Computed values

Crystal; Symmetry; Functional; Remark; Result; lab value
Ba3CeNiO6; R-3c; r²SCAN; -; "maximum local moment m_max 1.60 μ_B; μ0M 0.00 T; energy gain of the FM state over the most stable alternative spin configuration -1 meV per magnetic atom"; -
Cr2OCl2; Fddd; r2SCAN+U; -; "maximum local moment m_max 3.06 μ_B; μ0M 0.00 T; energy gain of the FM state over the most stable alternative spin configuration -39 meV per magnetic atom"; -
NaMnFeF7; Imma; r2SCAN+U; -; "maximum local moment m_max 4.08 μ_B; μ0M 0.08 T; energy gain of the FM state over the most stable alternative spin configuration -53.1 meV per magnetic atom"; -
Mn4GeS2; I4/mmm; r²SCAN; -; "maximum local moment m_max 3.92 μ_B; μ0M 0.00 T; energy gain of the FM state over the most stable alternative spin configuration -375 meV per magnetic atom"; -
Mn2FeMoO6; P1; r2SCAN+U; -; "maximum local moment m_max 4.12 μ_B; μ0M 0.00 T; energy gain of the FM state over the most stable alternative spin configuration -27 meV per magnetic atom"; Mn2FeMoO6 (R3): ordered moment = 3.8 μB (for Mn, 10 K, powder neutron diffraction)
half-Heusler MnPdSb; F-43m; r2SCAN+rVV10; -; "maximum local moment m_max 4.16 μ_B; μ0M 0.83 T; spin polarization ratio at the Fermi energy (absolute value) 38 %; energy gain of the FM state over the most stable alternative spin configuration 115 meV per magnetic atom"; ordered moment = 3.95 μB (half-Heusler, for Mn, spin moment only, XMCD sum rules), saturation moment per atom = 1.32 μB (C1b)
EuSiSe3; P-1; r2SCAN+rVV10; the magnetic order is undecided; "maximum local moment m_max 6.88 μ_B; μ0M 0.60 T; energy gain of the FM state over the most stable alternative spin configuration 1 meV per magnetic atom"; -
CuCoO(AsO4); C2/c; r²SCAN; -; "maximum local moment m_max 0.64 μ_B; μ0M 0.00 T; energy gain of the FM state over the most stable alternative spin configuration -9 meV per magnetic atom"; -
Mn2CrO6; P42/mnm; r2SCAN+U; -; "maximum local moment m_max 2.56 μ_B; μ0M 0.00 T; energy gain of the FM state over the most stable alternative spin configuration -16 meV per magnetic atom"; -
Ra2VNF6; Cmmm; r2SCAN+U; -; "maximum local moment m_max 1.60 μ_B; μ0M 0.00 T; energy gain of the FM state over the most stable alternative spin configuration -350 meV per magnetic atom"; -
BaYFe4O7; F-43m; r²SCAN; -; "maximum local moment m_max 3.37 μ_B; μ0M 0.00 T; spin polarization ratio at the Fermi energy (absolute value) 0.0 %; energy gain of the FM state over the most stable alternative spin configuration -36 meV per magnetic atom"; -
Np2Se5; P4_2/nmc; r2SCAN+rVV10; -; "maximum local moment m_max 3.45 μ_B; μ0M 0.00 T; spin polarization ratio at the Fermi energy (absolute value) 0.0 %; energy gain of the FM state over the most stable alternative spin configuration -76 meV per magnetic atom"; -
Li2MnVO4; Pc; r2SCAN+U; -; "maximum local moment m_max 3.98 μ_B; μ0M 0.00 T; energy gain of the FM state over the most stable alternative spin configuration -21 meV per magnetic atom"; -
CsMn2AsPo; Cmcm; r2SCAN+rVV10; -; "maximum local moment m_max 4.07 μ_B; μ0M 0.00 T; energy gain of the FM state over the most stable alternative spin configuration -364.9 meV per magnetic atom"; -
NaAgFe2Se4; I-4; r2SCAN+rVV10; -; "maximum local moment m_max 3.45 μ_B; μ0M 0.00 T; energy gain of the FM state over the most stable alternative spin configuration -469 meV per magnetic atom"; -
Sc3V2Ga4; P6_3/mcm; PBE; -; "maximum local moment m_max 1.86 μ_B; μ0M 0.00 T; spin polarization ratio at the Fermi energy (absolute value) 0.0 %; energy gain of the FM state over the most stable alternative spin configuration -128 meV per magnetic atom"; -